{"compound": "Al2GaN3", "space_group": "Cmc21", "method": "r2SCAN, of the electrons alone, at long wavelengths", "optical anisotropy Δn": 0.038, "optical index n": 2.137, "experiment": "Al2GaN3 (alloy, P63mc): refractive index = 2.174 (film, in the basal plane, prism coupling at 632.8 nm)"}
{"compound": "B2 PtSc", "method": "PBEsol", "E_form [eV/atom]": -1.2, "experiment": "formation enthalpy = -209.6 kJ/mol"}
{"compound": "YMgCd", "space_group": "P-62m", "system": "(11-20) surface", "method": "r2SCAN", "surface formation energy [J/m2]": 1.1}
{"compound": "stannite Cu2ZnSiTe4", "space_group": "I-42m", "method": "HSE06 with spin-orbit coupling where it matters, at 300 K", "electron density-of-states effective mass (HSE06) [m₀]": 0.38}
{"compound": "MoTa2Ti", "space_group": "F-43m", "method": "r2SCAN", "r.m.s. velocity on the Fermi surface [10⁵ m/s]": 4.99, "unscreened plasma frequency along a [eV]": 7.57, "ωp (E ∥ b) [eV]": 7.57, "intraband plasma frequency for c-axis polarisation [eV]": 7.57}
{"compound": "BaNi2Si2", "space_group": "Cmcm", "method": "r2SCAN", "bulk modulus K [GPa]": 70}
{"compound": "Si2Te", "space_group": "Cmcm", "method": "Boltzmann equation in r2SCAN+rVV10", "ratio of coherence conductivity κc to total lattice thermal conductivity κL at 300 K (BTE with the r2SCAN functional) [%]": 0.00, "mean relative phonon linewidth at 300 K (dispersion-corrected r2SCAN) [%]": 0.8}
{"compound": "Co5Mn6Ge", "space_group": "Cmmm", "method": "phonons alone in PBEsol, with the spins held in order, at 300 K", "electron-phonon resistivity ρe-ph at T = 300 K [μΩ-cm]": 22.71, "phonon-limited electron MFP at 300 K [nm]": 11.7}
{"compound": "MoSmO4F", "space_group": "P21/c", "method": "HSE06", "E_form [eV/atom]": -2.9}
{"compound": "Bi2SeS2", "space_group": "Pnma", "system": "(100) facet", "method": "r2SCAN+rVV10", "ionization potential [eV]": 5.6}
{"compound": "Ni3Pd4", "space_group": "C2/m", "system": "(001) surface", "method": "r2SCAN", "WF [eV]": 4.7}
{"compound": "Nb2CP", "space_group": "P63/mmc", "system": "(10-12) facet", "method": "r2SCAN", "WF [eV]": 3.5}
{"compound": "high-temperature clinoenstatite (MgSiO3)", "space_group": "C2/c", "method": "r2SCAN", "density [g cm⁻³]": 3.11, "energy above the convex hull of competing phases [meV/atom]": 7, "cohesive energy [eV/atom]": 6.03, "experiment": "MgSiO3 (phase not stated): density = 3.192 g/cm³ (298 K, monoclinic crystals)"}
{"compound": "MnMo5", "space_group": "P4/mmm", "system": "(210) facet", "method": "r2SCAN", "surface formation energy [J/m2]": 3.0}
{"compound": "yttrium disulfide (YS2)", "space_group": "Immm", "method": "r2SCAN", "E_form [eV/atom]": -2.0}
{"compound": "MoTa5", "space_group": "P4/mmm", "system": "(110) facet", "method": "r2SCAN", "WF [eV]": 4.8}